DFT results

formula & space group & functional & result & measured \\
\hline
tetragonal GdAgTe2 & P-42_1m & HSE06 & calculated least direct gap 1.55 eV; density 7.07 g/cm³; energy above competing phases -2 meV/atom & GdAgTe2 (tetragonal, GdAgTe2 type): density = 7.02 g/cm³ (X-ray) \\
orthorhombic RbLiCl2 & Cmcm & HSE06 & calculated least direct gap 6.61 eV & - \\
Y3CoO6 & Cmc21 & HSE06 & calculated least direct gap 3.35 eV; density 5.30 g/cm³; energy above competing phases 24 meV/atom & - \\
Ga2Si2O7 & P21/c & HSE06 & calculated least direct gap 5.84 eV; calculated band gap with spin-orbit coupling 5.81 eV; density 4.207 g/cm³; energy above competing phases 41 meV/atom & - \\
BaMgF4 & Cmc21 & HSE06 & calculated least direct gap 9.33 eV; calculated band gap with spin-orbit coupling 9.28 eV & optical gap = 9.5 eV (absorption onset from transmission and excitation spectra) \\
orthorhombic cesium metavanadate (CsVO3) & Pbcm & HSE06 & calculated least direct gap 4.76 eV; density 3.48 g/cm³; energy above competing phases -34 meV/atom & - \\
tetragonal AgMg2InTe4 & I-42m & HSE06 & calculated least direct gap 2.06 eV & - \\
Cd4MnTe5 & I-4m2 & HSE06 & calculated least direct gap 1.90 eV; calculated band gap with spin-orbit coupling 1.68 eV & Cd0.8Mn0.2Te (alloy, F-43m): band gap = 1.9 eV (0 K, band-edge photoluminescence); Cd4MnTe5 (alloy, F-43m): band gap = 1.72 eV (UV-visible-NIR absorption edge) \\
trigonal MgZn2P2 & P-3m1 & HSE06 & calculated least direct gap 2.15 eV & - \\
clinopyroxene calcium magnesium metasilicate & - & HSE06 & calculated least direct gap 7.03 eV & - \\
rhombohedral LiV3O6 & R3 & HSE06 & calculated least direct gap 1.32 eV & - \\
monoclinic NaGaP & C2/m & HSE06 & calculated least direct gap 1.39 eV & - \\
orthorhombic Cu2ZnGeSe2S2 & Pmn2_1 & HSE06 & calculated least direct gap 1.45 eV; calculated band gap with spin-orbit coupling 1.44 eV & Cu2ZnGeSe2S2 (alloy, I-4): band gap = 1.69 eV (film, external quantum efficiency edge) \\
RbPO2F2 & Pnma & HSE06 & calculated least direct gap 7.34 eV & - \\
O3-NaScO2 & - & r2SCAN & calculated least direct gap 5.24 eV & - \\
NaYMgWO6 & P21 & HSE06 & calculated least direct gap 5.13 eV & - \\